Calculated properties

compound	space group	system	functional	result	experiment
tetragonal WSi2	I4/mmm	Ta substituting for W, 1 in 9	DFT-PBEsol	a-axis length 3.209 Å; length of lattice vector c 7.854 Å; mean distance between the dopant and its 10 nearest neighbours 2.628 Å; relative change in mean atomic volume 0.780 %	-
beta-Sn	I41/amd	Al substituting for Sn, 6.25% Al	DFT-PBE	a-axis length 5.889 Å; length of lattice vector c 3.206 Å; mean distance between the dopant and its 6 nearest neighbours 2.967 Å; relative change in mean atomic volume -2.094 %	-
InAlO3	R3c	-	DFT-PBEsol	a-axis length 5.146 Å; length of lattice vector c 13.31 Å; density 6.193 g cm⁻³; mean nearest-neighbor separation 1.933 Å; average distance from In to its 6 nearest neighbors 2.195 Å	-
SnC	P63mc	B substituting for C (site 2 of 2), 6.25% B	DFT-PBEsol	a-axis length 3.561 Å; length of lattice vector c 11.70 Å; mean distance between the dopant and its 4 nearest neighbours 2.203 Å; relative change in mean atomic volume 0.850 %	-
SbSeBr	Pnma	-	PBE+D3(BJ)	a-axis length 8.271 Å; b lattice parameter 3.995 Å; length of lattice vector c 10.21 Å	SbSeBr (Pnma): a = 8.321, b = 4.017, c = 10.23 Å (film, X-ray diffraction, on the paper's own axes)
orthorhombic Pt2MoW	Pmm2	Cr on the Mo site, site fraction 1/8	DFT-r2SCAN	a-axis length 2.729 Å; b lattice parameter 4.469 Å; length of lattice vector c 4.946 Å; mean distance between the dopant and its 12 nearest neighbours 2.751 Å; relative change in mean atomic volume -0.676 %	-
rhombohedral TiZrC2	R-3m	Y on the Zr site, site fraction 1/7	DFT-PBE	a-axis length 3.227 Å; length of lattice vector c 15.72 Å; mean distance between the dopant and its 6 nearest neighbours 2.391 Å; relative change in mean atomic volume 1.464 %	-
VWN2	Imm2	-	DFT-PBE	a-axis length 2.829 Å; b lattice parameter 5.523 Å; length of lattice vector c 4.880 Å; density 11.45 g cm⁻³; mean nearest-neighbor separation 2.126 Å; separation of the closest pair of atoms 2.124 Å	-
Sr2CaO3	P-3m1	under -2.4% of biaxial strain in the (0001) plane ({111} on the underlying cubic axes)	DFT-PBE	a-axis length 3.508 Å; length of lattice vector c 8.943 Å	-
hexagonal VTl2CS	P-6m2	-	DFT (LDA)	a-axis length 3.422 Å; length of lattice vector c 9.236 Å; density 8.933 g cm⁻³; mean nearest-neighbor separation 2.422 Å; separation of the closest pair of atoms 1.976 Å	-
rhombohedral InScN2	R-3m	Zr on the In site, biaxially strained by +1.6% in the (0001) plane ({111} in cubic notation), substituted fraction 1/7	DFT-PBEsol	a-axis length 3.300 Å; length of lattice vector c 15.45 Å; mean distance between the dopant and its 6 nearest neighbours 2.274 Å; relative change in mean atomic volume 0.233 %	-
FeCSe3	R-3c	Al substituting for C, 1 in 6	DFT-PBEsol	a-axis length 5.793 Å; length of lattice vector c 16.83 Å; mean distance between the dopant and its 3 nearest neighbours 2.424 Å; relative change in mean atomic volume 1.694 %	-